* Al4PAs2Sb [No. 156], (11-20) surface plane, film 6.1 angstroms in thickness: r²SCAN electron affinity 4.4 eV
* SnSi5 [No. 156], Bi_Sn center, 1 of 4 replaced: LDA (remark: doubtful: it includes the strain energy of another functional's geometry) ΔE_sub 0.9 eV
* Nb2Rh5Cu2Al5 [No. 99]: LDA (remark: doubtful: the average over energy may be far from the value at the Fermi level itself, and can even change the other way) average DOS within approximately ±0.4 eV of the Fermi level 0.448 states/eV per atom
* coccinite (mercury(II) iodide), sheet, 2 monolayers: LDA IP 6.2 eV
* Bi4Te2Se [No. 166], neutral V_Se center, 28-atom supercell, referenced to the pure elements: PBE+D3(BJ) defect formation enthalpy ΔH_f 2.2 eV
* rucklidgeite (PbBi2Te4) [No. 166], sheet, 2 monolayers: rev-vdW-DF2 cleavage energy E_cl 0.3 J m⁻²
* alpha-tin [No. 227]: GFN1-xTB (tight binding) B_0 59 GPa [measured: bulk modulus 42.5 GPa (semiconducting form)]
* rock salt scandium mononitride: PET-OMAD-S (machine-learned potential) formation energy -2.1 eV atom⁻¹ [measured: formation enthalpy -284.5 kJ/mol (single crystal, 298 K)]
* α′-Ag3In [Pm-3m], Pb substituting for In, 1 in 8: LDA average DOS within approximately ±0.4 eV of the Fermi level 0.321 states/eV per atom
* Ti3CN2 [No. 12], neutral V_C center, 30-atom supercell, referenced to the pure elements: PET-MAD-S 1.6 (machine-learned potential) defect formation enthalpy ΔH_f 1.1 eV
* AuZn [No. 166]: PBEsol cell parameter a 2.888 Å, c-axis lattice parameter 12.96 Å, mean nearest-neighbour distance 2.729 Å, average nearest-neighbor distance around Zn (CN = 12) 2.809 Å
* AuAg [No. 166]: vdW-DF atomic volume 19 Å3/atom
* MgZnSSe [R3m]: PBE+D3(BJ) computed minimum direct band gap 1.873 eV
* Mn2AlSb [No. 4], (100) surface plane, film 14.8 angstroms in thickness: r²SCAN average DOS within approximately ±0.2 eV of the Fermi level 0.564 states/eV per atom, spin polarization around the Fermi energy -31.71 %, largest local magnetic moment (spin contribution) 3.689 Bohr magnetons
* Co2Al5 [P63/mmc], Ni substituting for Al (next to 10 Al and 3 Co), 1 in 20: MACE-MPA-0 (machine-learned potential) ΔE_sub 0.3 eV
* CaCdSSe [Pmm2], Ga substituting for Cd, 25% Ga: PBE (remark: doubtful) total magnetic moment per cell 0.183 Bohr magnetons, largest local magnetic moment (spin contribution) 0.033 Bohr magnetons
* Hf2SnSiO8 [No. 119], Bi_Hf center (4-fold site), 1 of 4 replaced: MACE-MPA-0 (machine-learned potential) ΔE_sub 7.9 eV
* alpha-cristobalite silicon dioxide, (100) surface plane, film 10.2 angstroms in thickness: PBE IP 7.2 eV [measured: SiO2 (amorphous): ionisation energy 9.4 eV]
* Ti2SeS3, sheet: r²SCAN IP 6.6 eV
* manganese monosulfide [No. 225], (001) surface plane, film 9.9 angstroms in thickness: SevenNet-0 (machine-learned potential) (remark: not the ground state) surface energy 0.4 J m⁻²
* AlBP2 [No. 115]: LDA (remark: doubtful) mean clamped-ion dielectric constant 10.19, directionally averaged long-wavelength refractive index 3.192
* BaNaCuO2 [No. 15]: MACE-MPA-0 (machine-learned potential) Debye characteristic temperature from elastic data 229.1 K
* strontianite (strontium carbonate): LDA (remark: doubtful: it includes the strain energy of another functional's geometry) formation energy -2.6 eV atom⁻¹ [measured: formation enthalpy -1218 kJ/mol, or -2.525 eV/atom (strontianite, 298 K)]
* NbSSe [No. 156]: LDA average DOS within approximately ±0.2 eV of the Fermi level 0.576 states/eV per atom, mean Fermi velocity ⟨v_F⟩ 4.715 10⁵ m/s
* ZrTi2SnS8 [No. 3], sheet, 1L nanosheet: rev-vdW-DF2 mean nearest-neighbour distance 2.454 Å, vertical height h between the lowest and highest atoms 2.958 Å, cell parameter a 6.107 Å, b-axis length 7.129 Å
* Al2SeS [R3m], sheet, 3 layers: PBEsol+D3 cleavage energy E_cl 0.3 J m⁻²
* CuInSSe [No. 160], (11-20) surface plane, film 6.0 angstroms in thickness: PBE computed minimum direct band gap 0.318 eV [measured: bulk CuInSSe (I-42d): band gap 1.25 eV (powder, diffuse reflectance)]
* Cd2HgS2Te [No. 156], (11-20) surface plane, film 8.6 angstroms in thickness: HSE03 electron affinity 4.1 eV
* Ta2TiVSe8 [No. 12]: PET-OMat-S (machine-learned potential) arithmetic mean of the Voigt and Reuss shear moduli 47.06 GPa, modulus of elasticity (Hill average) 111.4 GPa, Γ-point frequency of the computational cell's topmost phonon branch 278.2 cm-1, Poisson's ratio from the Hill-averaged bulk and shear moduli 0.184, polycrystalline P-wave velocity 4.210 km s⁻¹, v_t (polycrystal) 2.621 km s⁻¹
* NbCo2 [No. 227], neutral Nb_Co center, 24 atoms/cell: PBEsol average outward displacement of the defect's nearest neighbors 0.036 Å, displacement d_max of the most displaced host atom 0.113 Å
* Hf2Ni2Al [P4/mbm], (100) surface, 3.5 Å film: PBE surface energy 2.1 J m⁻²
* SnPbGe2Si2 [No. 8]: rSCAN average DOS within approximately ±0.4 eV of the Fermi level 0.051 states/eV per atom